Pb2GeS4 in No. 15 | r2SCAN meta-GGA | volume 29.3 Å³ per atom [measured: Pb2GeS4 (P21/c): volume = 25.22 Å³/atom (diffraction)]
LuSF in No. 198 | r2SCAN meta-GGA | volume 17.8 Å³ per atom [measured: LuSF (R-3m): volume = 18.72 Å³/atom (diffraction)]
NaAlSiO4 in Pna21 | r2SCAN+rVV10 | volume 12.9 Å³ per atom [measured: NaAlSiO4 (P32): volume = 13.44 Å³/atom (300 K, diffraction)]
RbAc2CuSeS3 in Cmcm | r2SCAN meta-GGA | volume 29.7 Å³ per atom
AuScGe2Se4 in No. 139 | r2SCAN+rVV10 | volume 21.7 Å³ per atom
Ti2Mo in No. 191 | r2SCAN meta-GGA | volume 16.3 Å³ per atom
Cs2NbO3F in No. 8 | r2SCAN meta-GGA | volume 18.8 Å³ per atom
PtMoTe in P4/nmm | r2SCAN+rVV10 | volume 19.5 Å³ per atom